Simulation summary

RbCdF3 (space group Pm-3m, cubic), -2.25% biaxial strain in the (110) plane by DFT (PBE) → average electron effective mass 0.43 m_0
CdSiAs2 (space group P3m1, trigonal), on the lattice of PbSiAs2 by RPBE → electronic density of states near the Fermi level (within about 0.2 eV) 0.313 states/eV per atom, mean Fermi velocity ⟨vF⟩ 2.771 10⁵ m/s
Ta5P6 (space group P63/mcm, hexagonal) by rev-vdW-DF2 → electronic density of states near the Fermi level (within about 0.4 eV) 0.391 states/eV per atom
Li2PbWO6 (space group P4/m) by HSE06 hybrid DFT → calculated energy band gap 1.5 eV
ScB3N4 (space group Pmm2) by DFT-LDA (remark: doubtful: it includes the strain energy of another functional's geometry) → formation energy -0.9 eV atom⁻¹
Ir6GeSi2 (space group P-6, hexagonal) by DFT (PBE) → electronic density of states near the Fermi level (within about 0.2 eV) 1.010 states/eV per atom
NaBiS2 (space group R-3m, rhombohedral) by vdW-DF-cx → average volume per atom 24 Å³ per atom
alpha-SnSe (space group Pnma), +2.4% shear strain between [001] and [100] by GW (G₀W₀@PBE) (remark: doubtful) → calculated energy band gap 0.9 eV; vs observed: unstrained SnSe (orthorhombic, Pnma): band gap 0.9 eV
Ba2ZrTiO6 (space group Fm-3m, cubic), +2% biaxial strain in the (001) plane, other dimensions held by r2SCAN meta-GGA → calculated energy band gap 2.6 eV; vs observed: unstrained Ba2ZrTiO6 (alloy, Pm-3m): band gap 3.3 eV (diffuse reflectance)
ScGa3O6 (space group Cm), +1% biaxial strain in the (001) plane by r2SCAN meta-GGA (remark: doubtful) → hole conductivity effective mass (directional harmonic mean) 1.336 m_0
L10 NiFe (space group P4/mmm, tetragonal), started as P4/mmm by PW91 → net magnetization 1.6 μB/atom; vs observed: Fe0.5Ni0.5 (alloy, Fm-3m): saturation moment per atom 1.69 μB (experimental value quoted from Swartzendruber et al.)
WMoB (space group P3m1, trigonal), on the lattice of WMoC by revTPSS → electronic density of states near the Fermi level (within about 0.2 eV) 0.381 states/eV per atom, mean Fermi velocity ⟨vF⟩ 6.023 10⁵ m/s